{"formula": "orthorhombic Mo3WSe8", "sg": "Pmm2, orthorhombic", "case": "-0.75% (010) biaxial strain", "xc": "PBE+D3(BJ)", "hole effective mass (harmonic mean over directions) [m_e]": 0.959, "energy difference ΔE with respect to the unstrained lattice [meV per atom]": 1.746, "mean biaxial stress (tension positive) [GPa]": -1.728}
{"formula": "tetragonal YBiSbO4Br", "sg": "I4/mmm, tetragonal", "xc": "r2SCAN+SOC", "calculated smallest direct gap [eV]": 1.829}
{"formula": "Ga6TeSe2S3", "case": "sheet, +0.8% uniaxial strain along a shortest lattice vector", "xc": "DFT-PBEsol", "electron effective mass [m_e]": 0.18}
{"formula": "2H-WSSe", "case": "+2% (0001) biaxial strain", "xc": "r2SCAN+D3(BJ)", "remark": "without LO-TO splitting", "maximum zone-center phonon frequency (no LO-TO splitting) [1/cm]": 415, "measured": "WSSe (Janus 2H-type monolayer, P3m1): highest zone-centre phonon = 420 cm⁻¹ (monolayer, 298 K, Raman)"}
{"formula": "monoclinic Y2ScGaN4", "sg": "P2/m, monoclinic", "xc": "DFT-PBEsol", "K_0 [GPa]": 178}
{"formula": "MoSTe", "case": "nanosheet, biaxial in-plane strain ε = -1%", "xc": "DFT-PBE", "remark": "doubtful", "electron affinity [eV]": 3.3}
{"formula": "tetragonal Sn2CGe", "sg": "P-4m2, tetragonal", "xc": "DFT-PBE", "remark": "doubtful: it includes the strain energy of another functional's geometry", "heat of formation [eV/atom]": 0.6}
{"formula": "hexagonal IrCo7", "sg": "P-6m2, hexagonal", "xc": "DFT-PBEsol", "net magnetic moment μ [μB per atom]": 1.5}
{"formula": "B2 NiAl", "xc": "DFT-r2SCAN", "K_0 [GPa]": 177, "measured": "bulk modulus = 158 GPa"}
{"formula": "trigonal CdZnSeTe", "sg": "P3m1, trigonal", "case": "+3% (10-10) biaxial strain", "xc": "PET-OMat-S (machine-learned potential)", "energy difference ΔE with respect to the unstrained lattice [meV per atom]": 12.33, "mean biaxial stress (tension positive) [GPa]": 2.144}
{"formula": "trigonal RuBiCl", "sg": "P3m1, trigonal", "xc": "rev-vdW-DF2", "largest atomic spin magnetic moment [μB]": 1.668}
{"formula": "orthorhombic Fe2CoPtNi4", "sg": "Pmm2, orthorhombic", "case": "+3% [010] uniaxial strain", "xc": "DFT-PBEsol", "density of electronic states g(E) within roughly 0.2 eV on either side of the Fermi level [states/eV per atom]": 0.685, "spin polarization P close to the Fermi level [%]": -51.95, "largest atomic spin magnetic moment [μB]": 2.891, "energy difference ΔE with respect to the unstrained lattice [meV per atom]": 6.660, "uniaxial stress (tension positive) [GPa]": 6.468}
{"formula": "tetragonal LiZn2Tl", "sg": "I4/mmm, tetragonal", "xc": "DFT-PBE", "calculated energy gap [eV]": 0.0}
{"formula": "quartz (SiO2)", "sg": "P3221, trigonal", "case": "+1% (0001) biaxial strain", "xc": "DFT-PBEsol", "lowest optical-branch frequency at the BZ center (negative for an imaginary mode) [1/cm]": 115.2, "orientationally averaged electronic relative permittivity ε_r,∞": 2.455, "measured": "unstrained SiO2 (α-quartz, P3121): electronic permittivity = 2.4"}
{"formula": "monoclinic WMoS2Te2", "sg": "Cm, monoclinic", "case": "+1.5% (100) biaxial strain", "xc": "HSE06@PBE", "calculated energy gap [eV]": 1.1}
{"formula": "In4PAs3", "sg": "R3m", "xc": "DFT-PBE", "lowest optical-branch frequency at the BZ center (negative for an imaginary mode) [1/cm]": 33.40}